{"compound": "Zn₂MgO₃", "space_group": "Cmc2₁, No. 36", "method": "r2SCAN+D4", "calculated direct band gap [eV]": 1.985, "experiment": "Zn2MgO3 (alloy, P63mc): band gap = 3.99 eV (film, optical transmission)"}
{"compound": "GaN", "system": "sheet", "method": "hybrid DFT (HSE06)", "ionization potential [eV]": 6.09}
{"compound": "AlInSe₃", "space_group": "Cm, No. 8", "method": "SevenNet-l3i5+D3(BJ) (machine-learned potential)", "compression modulus [GPa]": 51}
{"compound": "SnF₂ (tin(II) fluoride)", "space_group": "P4₁2₁2, No. 92", "system": "-0.8% [100] uniaxial strain", "method": "WC", "calculated direct band gap [eV]": 3.785}